Computed values

According to GGA-PBE, HgMg₂Pt₂Si₂Tl (P3m1, No. 156) (1 + 1 superlattice) has a volume per atom of 20.8 A^3/atom.

According to PET-OMat-S (machine-learned potential), ThAu (Cmcm) has a volume per atom of 26.1 A^3/atom.

According to GGA-PBE, AlGaP2 (P-4m2) (3 + 3 superlattice) has an electron effective mass m* of 0.36 m0.

At the MACE-MPA-0+D3(BJ) (machine-learned potential) level, AlAs₂Ga (P3m1, No. 156) (2 + 2 superlattice) shows a volume per atom of 22.9 A^3/atom.

According to rev-vdW-DF2, S₂W (P6₃/mmc, No. 194) has a volume per atom of 17.9 A^3/atom. As measured, it has a volume of 17.68 Å³/atom (diffraction).

According to SevenNet-0 (machine-learned potential), B₄CoFe₂Ni (Pm, No. 6) (2 + 2 superlattice) has an E_form of -0.37 eV/atom.

At the LDA level, Be₄Br₆ClI (Pm, No. 6) (1 + 1 superlattice) (remark: doubtful: it includes the strain energy of another functional's geometry) shows an E_form of -1.28 eV/atom.

According to GGA-PBE, AlAs₃Ga₂InSb (R3m, No. 160) (1 + 1 superlattice) has a crystallographic density Dx of 4.883 g/cm3, a mean NN distance of 2.554 Å, a lattice parameter a of 4.212 Å, a c-axis lattice parameter of 41.68 Å, an average distance between In and its 4 nearest neighbours of 2.725 Å and an average distance between Al and its 4 nearest neighbours of 2.532 Å.

According to GGA-PBEsol, GaN₃Sc₂ (Immm, No. 71) has a theoretical bandgap of 0.79 eV.

According to GGA-PBEsol, Au₂Pd₃ (Immm, No. 71) (remark: doubtful: it includes the strain energy of another functional's geometry) has an E_form of -0.04 eV/atom.

According to revPBE, ReW₃ (P2/m, No. 10) has a theoretical bandgap of 0.00 eV. In the lab, ReW3 (A15, Pm-3n) shows a band gap of 0 eV (a metal, no gap).

According to HSE, an ultrathin sheet of SSeW (two layers, turned 180°, S over Se) (remark: doubtful) has an E_vac − E_CBM of 3.12 eV.

According to LDA, an ultrathin sheet of S₂Ta (two layers, turned 180°, S over S) has a WF of 5.34 eV.

According to WC, Cd₃S₂SeTeZn (Pm, No. 6) (1 + 1 superlattice) has an E_form of -0.53 eV/atom.

At the GGA-PBEsol level, S₂SeTeZn₄ (I-42m, No. 121) shows a volume per atom of 22.0 A^3/atom.

According to GGA-PBE, AlLa₂O₆Sc (P4/mmm, No. 123) (1 + 1 superlattice) has a mh* (harmonic average over directions) of 0.767 m0.

According to GGA-PBE, C11b Si₂W has a theoretical bandgap of 0.00 eV. As measured, Si2W (hexagonal, P6222) has a band gap of 0.4 eV (film, from temperature dependence of resistivity, resistivity versus temperature).

At the GGA-PBEsol level, MoSSeTe₂W (P3m1, No. 156) (2 + 2 superlattice) shows a theoretical bandgap of 0.24 eV.

At the PBE+D3(BJ) level, NbS₂Se₂W (P-6m2, No. 187) (4 + 4 superlattice) shows a density of electronic states g(E) within roughly 0.4 eV on either side of the Fermi level of 0.389 states/eV per atom.

At the GGA-PBEsol level, Ba₂SeTe (P4/mmm, No. 123) (3 + 3 superlattice) (remark: doubtful) shows an electron effective mass m* of 0.35 m0.

According to HSE06@PBE, an ultrathin sheet of GaSe (two layers, turned 180°, Se over Ga) has an E_vac − E_CBM of 3.62 eV.

According to LDA, C₄HfNb₂Ta (P-6m2, No. 187) (1 + 1 superlattice) has a density of electronic states g(E) within roughly 0.4 eV on either side of the Fermi level of 0.324 states/eV per atom.

At the LAK level, AlGa₂InSb₄ (Pmm2, No. 25) (1 + 1 superlattice) shows a volume per atom of 32.4 A^3/atom.

According to GGA-PBEsol, AlGaSb₂ (Cm, No. 8) has an average distance between Sb and its 4 nearest neighbours of 2.659 Å.